DFT results

[HSEsol] MgInPTe in I2_12_12_1: calculated energy gap = 1.70 eV
[r2SCAN+U] KMnO2 in Pmc21: calculated energy gap = 2.43 eV
[DFT-r2SCAN] LuB12 in Fm-3m: calculated energy gap = 0.00 eV [lab value: band gap = 0 eV (a metal, no gap)]
[DD-r2SCANH] BeV2SiO8 in C2: calculated energy gap = 6.90 eV
[DFT-PBE] V4Cr3Sn in Im-3m: calculated energy gap = 0.00 eV
[DFT-HSE06] Cs2(OH)Br in P2_1/m: calculated energy gap = 5.00 eV
[DFT-PBE] ZrWB2 in Amm2: calculated energy gap = 0.00 eV
[DFT-r2SCAN] ZnPH in Cc: calculated energy gap = 1.34 eV